Calculated properties

| Crystal | Symmetry | Case | Theory | Result | measured |
|---|---|---|---|---|---|
| MgPd2In | Fm-3m | - | r2SCAN meta-GGA | density 8.81 g/cm³; cohesive energy 3.78 eV/atom; states at Fermi level 0.352 per eV per atom | - |
| C14 SrMg2 | P63/mmc | - | r2SCAN meta-GGA | net magnetic moment 0.0 μB per atom | - |
| Cs2Li7Pt14(0001) | P-6 | - | r2SCAN meta-GGA | work function 1.1 eV | - |
| Pd5Ga3 | Pbam | H interstitial | r2SCAN meta-GGA | binding energy of one added H atom -0.75 eV; volume that one added H atom takes up 3.8 Å³; change of the cell's net moment with one H atom added 0.00 μB | - |
| langbeinite-type K2Mg2Be3F12 | - | - | r2SCAN meta-GGA | net magnetic moment 0.0 μB per atom | - |
| NpRu2Si2 | I4/mmm | - | r2SCAN meta-GGA | highest vibration at Γ, without the longitudinal shift 391 cm⁻¹ | - |
| NV⁻ in diamond | - | - | ΔSCF r2SCAN with Berry-phase dipoles | Stark dipole along z 2.21 D | - |
| tetragonal bismuth oxychloride | P4/nmm | - | DD-r2SCANH with spin-orbit coupling | theoretical band gap 3.8 eV | band gap = 3.3 eV |
| beta-beryllium nitride | - | - | HSE06 hybrid DFT | theoretical band gap 4.6 eV | Be3N2 (Ia-3): band gap = 3.8 eV (film, ellipsometry) |
| TmCuSi(10-12) | P63/mmc | - | RPBE | adsorption energy of N by RPBE -1.05 eV | - |
| LiBa2MgSi2 | P-4m2 | - | DFT (PBE) | formation energy -0.3 eV per atom | - |
| TaO(AsO4) | Pnma | (101) surface | r2SCAN meta-GGA | surface energy 1.2 J/m² | - |
| Nb3GaN(130) | Cmcm | - | PET-MAD (on structures that it relaxed, not DFT) | barrier to splitting gaseous N2 by a learned potential, which relaxed the structures 0.00 eV; barrier to splitting adsorbed N2 by a learned potential, which relaxed the structures 0.97 eV | - |
| Pt2Sc2O7 | Fd-3m | - | r2SCAN meta-GGA | volume 11 Å³ per atom | - |
| CsTaSe3 | Cmc21 | - | r2SCAN meta-GGA | theoretical band gap 0.3 eV | - |
| Ti6Ge5 | Ibam | - | r2SCAN meta-GGA | volume 16 Å³ per atom | volume = 16.00 Å³/atom (diffraction) |